DFT results

tetragonal Pb3ZrTi2O9 (P4/mmm, #123) by r²SCAN => atomic volume 13 Å^3/atom
tetragonal KNbO3 (P4mm, #99) by MS2 => atomic volume 13 Å^3/atom; vs experiment: volume 12.98 Å³/atom (diffraction)
WMo (Cmmm) by r²SCAN => atomic volume 16 Å^3/atom
tetragonal SrMg2Pb (P4/mmm, #123) by GGA-PBEsol => atomic volume 30 Å^3/atom
tetragonal Tb5Pr4Fe4Hg5 (P4/mmm, #123) by GGA-PBE => atomic volume 25 Å^3/atom
monoclinic Si2CGe (Pm, #6), (001)-plane biaxial strain: -1.5% by PET-MAD-S 1.6 (machine-learned potential) => atomic volume 14 Å^3/atom
tetragonal Pb2TiHfO6 (P4/mmm, #123) by SevenNet-l3i5+D3(BJ) (machine-learned potential) => atomic volume 13 Å^3/atom
rhombohedral CSi4 (R3m, #160) by PET-OMat-S (machine-learned potential) => atomic volume 16 Å^3/atom
Ba3HfTi2O9 (P4/mmm), -1% uniaxial strain along [001] by GGA-PBE => atomic volume 14 Å^3/atom
C15 CaPd2 (Fd-3m, #227), under 3 GPa by GGA-PBE => atomic volume 19 Å^3/atom
tetragonal AgCuAl4 (P4/mmm, #123) by MACE-MPA-0 (machine-learned potential) => atomic volume 18 Å^3/atom
cubic ZnRh (Pm-3m, #221) by r²SCAN => atomic volume 13 Å^3/atom
trigonal In2AlAs3 (P3m1, #156) by WC => atomic volume 26 Å^3/atom
rhombohedral Li4CaZnSn2 (R-3m, #166) by GGA-PBE => atomic volume 20 Å^3/atom
cuprite Cu2O, uniaxial [111] strain of -3% by PET-OMat-S (machine-learned potential) => atomic volume 13 Å^3/atom; vs experiment: unstrained Cu2O (Pn-3m): volume 12.96 Å³/atom (diffraction)
HfZr3O8 (Pmmm) by PET-MAD-S 1.6 (machine-learned potential) => atomic volume 11 Å^3/atom
rocksalt ScN by rVV10 => atomic volume 12 Å^3/atom; vs experiment: volume 11.46 Å³/atom (diffraction)
cubic Ni (Fm-3m, #225), (111)-plane biaxial strain: +1.6% by GGA-PBE => atomic volume 11 Å^3/atom; vs experiment: unstrained Ni (Fm-3m): volume 10.94 Å³/atom (diffraction)
rhombohedral PbHgSSe (R3m, #160) by PET-OMat-S (machine-learned potential) => atomic volume 33 Å^3/atom
MoAl12 (Im-3) by GGA-PBEsol => atomic volume 16 Å^3/atom
orthorhombic SnSiO4 (Cmmm, #65), (001)-plane biaxial strain: -0.75% by rigid-ion Morse (force field) => atomic volume 10 Å^3/atom
tetragonal Ba3Si4 (P4_2/mnm, #136), (110)-plane biaxial strain: +0.75% by PET-MAD-S 1.6+D3(BJ) (machine-learned potential) => atomic volume 30 Å^3/atom
tetragonal Y2ScAlO6 (P4/mmm, #123) by PW91 => atomic volume 11 Å^3/atom
Ga4P2AsSb (Pm) by PBE+D3(BJ) => atomic volume 23 Å^3/atom